Simulation summary

[r²SCAN] NaRhSeS (space group P3m1): cell volume per atom = 19.1 A^3/atom
[r²SCAN] CaCdPb (space group P-62m): cell volume per atom = 27.8 A^3/atom
[r²SCAN] Cu2In3Sn (space group Fmm2): cell volume per atom = 19.7 A^3/atom
[r²SCAN+rVV10] Ba2BiSb2 (space group C2/m): cell volume per atom = 37.1 A^3/atom; vs experiment: Ba2BiSb2 (Immm): volume = 36.55 Å³/atom (293 K, diffraction)